- trigonal PbSi$_{7}$C$_{4}$Ge$_{4}$ in #156, at 7.5 GPa: DFT (PBEsol) calculated energy band gap 0.00 eV
- rhombohedral LiMoN$_{2}$ in #160, +1% biaxial strain in the (10-10) plane: DFT (PBEsol) DOS within ~0.2 eV of E$_{F}$ 0.640 states/eV per atom, mean carrier speed at the Fermi energy 2.933 10⁵ m/s
- SrCaTi2O6 in Fm-3m: r2SCAN meta-GGA (remark: doubtful: it includes the strain energy of another functional's geometry) E$_{f}$ -3.44 eV/atom
- rhombohedral AuAg$_{2}$NiIn in #160: r2SCAN meta-GGA E$_{f}$ 0.10 eV/atom
- Sb2AlFeO6 in Pmm2: LAK (remark: not the ground state; doubtful) electron effective mass 2.48 m_e
- Pb2TiMoO6 in #123: DFT (PBE) calculated energy band gap 0.00 eV
- Sn2SSe3 in C2/m, -1% biaxial strain in the (100) plane: PBE+D3(BJ) strain energy per atom 1.870 meV/atom, mean in-plane stress σ$_{∥}$ (positive = tensile) -1.227 GPa
- trigonal ordered GaSe$_{0.875}$S$_{0.125}$ in #156, -2.4% biaxial strain in the (0001) plane: PBE+D3 electron effective mass 0.51 m_e
- orthorhombic CsFeS$_{2}$ in #71, +1% uniaxial strain along [010]: r2SCAN meta-GGA d$_{max}$ from S to its first coordination shell 2.239 Å, average strain perpendicular to the loading direction -0.146 %
- tetragonal Ni$_{2}$CuAl$_{3}$ in #99, +2.4% uniaxial strain along [001]: DFT (PBE) calculated energy band gap 0.00 eV
- hcp Cu in #194, +0.8% biaxial strain in the (0001) plane: SevenNet-0 (machine-learned potential) cell volume per atom 11.9 Å³ per atom; vs experimental value: unstrained Cu (Fm-3m): volume 11.81 Å³/atom (diffraction)
- trigonal ordered Sc$_{0.25}$Ga$_{0.25}$Al$_{0.5}$N in #156, +1.5% biaxial strain in the (0001) plane, other dimensions held: GW (G0W0@PBEsol) calculated lowest direct band-gap energy E$_{dir}$ 4.269 eV
- orthorhombic Gd$_{2}$V$_{2}$Cr$_{2}$P$_{5}$ in #72: PBE+U max. atomic spin moment m$_{s}$ 6.910 μB
- 1T-PtTe$_{2}$, at 1.5 GPa: r2SCAN+rVV10 calculated energy band gap 0.00 eV; vs experimental value: PtTe2 (layered 1T, P-3m1): band gap 0.5 eV (monolayer, scanning tunneling spectroscopy)
- 1T-SnSe2 in P-3m1, -1.5% biaxial strain in the (0001) plane, other dimensions held: GW (G0W0@LDA) calculated lowest direct band-gap energy E$_{dir}$ 1.512 eV; vs experimental value: unstrained SnSe2 (P-3m1): smallest direct gap 1.62 eV (optical measurement)
- rhombohedral ScZnInO$_{4}$ in #160, -1.6% uniaxial strain along [11-20]: r2SCAN+rVV10 cell volume per atom 12.4 Å³ per atom
- monoclinic ordered Hf$_{0.5}$Zr$_{0.5}$Br$_{2}$Cl$_{2}$ in #3, +3% uniaxial strain along [100]: PBE+D3(BJ) cell parameter a 6.528 Å, lattice parameter b 7.558 Å, c-axis length 6.498 Å, mass per unit volume 3.975 g/cc, ⟨d$_{NN}$⟩ 2.472 Å, shortest Cl–neighbor distance in the first coordination shell 2.316 Å
- hexagonal K$_{5}$LiS$_{3}$ in #189: DFT (PBE) E$_{f}$ -0.98 eV/atom
- MoSi2-type Au$_{2}$Al, -2% uniaxial strain along [001]: EAM (force field) cell volume per atom 17.3 Å³ per atom
- monoclinic Li$_{4}$ScNbN$_{4}$ in #10: DFT (PBEsol) E$_{f}$ -1.13 eV/atom
- BaTiO3 in Amm2: DFT (PBEsol) mass per unit volume 6.028 g/cc, ⟨d$_{NN}$⟩ 2.070 Å, cell parameter a 3.961 Å, lattice parameter b 5.684 Å, c-axis length 5.706 Å, minimum Ti–neighbor distance d$_{min}$ 1.866 Å; vs experimental value: a = 3.983, b = 5.675, c = 5.692 Å (neutron diffraction, on the paper's own axes); BaTiO3 (P4mm): density 6.017 g/cm³ (theoretical (fully dense) density)
- tetragonal YNbCu$_{2}$Si$_{4}$ in #99: DFT-LDA calculated energy band gap 0.00 eV
- SrTiO3 in R3m, +2.25% biaxial strain in the (11-20) plane: r2SCANh (remark: doubtful: the cells may differ in a second way, such as a distortion that only some of them made, so their differences needn't come from the stated change) calculated lowest direct band-gap energy E$_{dir}$ 4.063 eV; vs experimental value: unstrained SrTiO3 (cubic perovskite, Pm-3m): smallest direct gap 3.77 eV (single crystal, 300 K, spectroscopic ellipsometry)
- AlTaC2 in P3m1: PET-OMat-S (machine-learned potential) cell volume per atom 12.1 Å³ per atom